Simulation summary

formula & space group & method & remark & average volume per atom [Å3/atom] & measured \\
\hline
NbW & Cmme & SevenNet-l3i5 (machine-learned potential) & - & 17.1 & - \\
Ag$_{2}$HgSiTe$_{4}$ & I$\bar{4}$2m & r2SCAN & - & 31.6 & - \\
MnBi2Te4 & R-3m & LDA & - & 30.2 & volume 31.69 Å³/atom (diffraction) \\
TaNbO5 & Cm & PBEsol & doubtful: it relaxed to a cell whose proportions differ from the given one's by over 8% & 16.7 & - \\
La$_{3}$YN$_{4}$ & Pm$\bar{3}$m & AM05 & - & 17.2 & - \\
Co & Cmcm & MACE-MPA-0 (machine-learned potential) & - & 10.9 & Co (Fm-3m): volume 11.13 Å³/atom (diffraction) \\
TaP & I41md & PET-MAD-S 1.6+D3(BJ) (machine-learned potential) & - & 15.4 & - \\
ScGaAl$_{2}$SiO$_{8}$ & Cm & PBE & - & 10.7 & - \\
Si5Ge3 & P-43m & revPBE & - & 22.0 & - \\
ordered InP$_{0.75}$As$_{0.25}$ & Amm2 & MACE-MPA-0 (machine-learned potential) & - & 27.4 & - \\
ordered Sn$_{0.25}$Ge$_{0.75}$O$_{2}$ & Pmmm & MACE-MPA-0 (machine-learned potential) & - & 10.5 & - \\
ordered In$_{0.6}$Ga$_{0.4}$As & Imm2 & SevenNet-l3i5 (machine-learned potential) & - & 27.2 & - \\
Ge$_{7}$C & P$\bar{4}$3m & GFN1-xTB (tight binding) & - & 21.3 & - \\
ZrHfTi$_{2}$O$_{8}$ & P$\bar{1}$ & MACE-MPA-0 (machine-learned potential) & - & 11.8 & - \\
Ti2V2SiGe3 & Fmm2 & PET-OMat-S (machine-learned potential) & - & 15.1 & - \\
Zr$_{2}$Ir & I4/mcm & PET-MAD-S 1.6 (machine-learned potential) & - & 20.3 & - \\